DFT results

Compound	Symmetry	Functional	Atomic volume [Å³/atom]	experiment
ordered MoAs0.5P0.5	Pmn21, #31	DFT-PBEsol	15.0	-
CuZnAl4	I422, #97	PET-MAD-S 1.6 (machine-learned potential)	15.0	-
Mo2CoS4	C2/m, #12	PET-OMat-S (machine-learned potential)	15.3	volume 15.82 Å³/atom (diffraction)
ordered Hf0.6Zr0.4S2	C2/m, #12	rev-vdW-DF2	22.3	-